Simulation summary

According to r²SCAN+D3, C15 Laves phase CeIr2 has a volume of 17.9 Å³/atom.
In the lab, ZrIr (Pm-3m) shows a volume of 18.26 Å³/atom (diffraction). According to r2SCAN meta-GGA, CsCl-type ZrIr has a volume of 17.9 Å³/atom.